First-principles data

AlB3N4 (Pmm2), under 2 GPa | PBE+D3(BJ) | volume: 9.4 Å³/atom
GaO3Sc (R3c), under 10 GPa | CHGNet 0.3.0 (machine-learned potential) | volume: 10.4 Å³/atom
B2Ba3N4 (P212121), (001) plane strained biaxially by +2.4% | DFT (PBEsol) | volume: 19.2 Å³/atom [expt.: unstrained B2Ba3N4 (P212121): volume 19.25 Å³/atom (diffraction)]
Ba4O15PbTi5 (P4/mmm) | DFT (PBE) | volume: 12.9 Å³/atom
HgS4Se4Zn7 (Pm), (001) plane strained biaxially by +2% | PET-MAD-S 1.6 (machine-learned potential) | volume: 22.5 Å³/atom
O6Pb2SnZr (P4mm) | r2SCAN meta-GGA | volume: 14.2 Å³/atom
γ-Ca2O4Si (Pnma) | rigid-ion Morse (force field) | volume: 13.9 Å³/atom [expt.: volume 14.02 Å³/atom (diffraction)]
Ba3Y2O5F2 (I4/mmm) | SevenNet-0 (machine-learned potential) | volume: 18.8 Å³/atom
B2P3Sc (Cmcm) | DFT (PBEsol) | volume: 13.8 Å³/atom
CrSb2V (P-3m1) | PET-OMat-S (machine-learned potential) | volume: 20.9 Å³/atom
Ga2O6PbZn (P-6m2) | r2SCAN meta-GGA | volume: 11.9 Å³/atom
N2W (P-6m2), uniaxially strained by +1% along [1-100] | DFT (PBEsol) | volume: 9.5 Å³/atom [expt.: unstrained N2W (R-3m): volume 13.18 Å³/atom (diffraction)]
Al3As2InP2 (I212121) | DFT (PBEsol) | volume: 22.8 Å³/atom
MoS5SeW2 (Cm), uniaxially strained by -2% along [010] | PET-MAD-S 1.6+D3(BJ) (machine-learned potential) | volume: 18.0 Å³/atom
AlInP2 (P-4m2) | GFN1-xTB (tight binding) | volume: 23.8 Å³/atom
cubic double perovskite MoO6Sr2Zn | DFT-LDA | volume: 11.9 Å³/atom [expt.: MoO6Sr2Zn (I4/m): volume 12.46 Å³/atom (diffraction)]
B3CoNi2 (Cmcm) | DFT (PBE) | volume: 8.0 Å³/atom
Pt2Si3 (P-3m1) | DFT (PBE) | volume: 16.3 Å³/atom
CuBS2 (Amm2) | optB88-vdW | volume: 16.2 Å³/atom
Bi6In5Tl (P-4m2) | DFT-LDA | volume: 28.9 Å³/atom
GeSi (Pmma), uniaxially strained by -0.8% along [001] | PET-MAD-S 1.6 (machine-learned potential) | volume: 21.3 Å³/atom
rock-salt InAs (Fm-3m) | PET-OMat-S (machine-learned potential) | volume: 23.8 Å³/atom [expt.: InAs (F-43m): volume 27.79 Å³/atom (diffraction)]
GeNi2Si (P21/m), (100) plane strained biaxially by -1.6% | RPBE | volume: 13.1 Å³/atom
BaCd4La (F-43m), uniaxially strained by +0.75% along [001] | DFT (PBEsol) | volume: 26.8 Å³/atom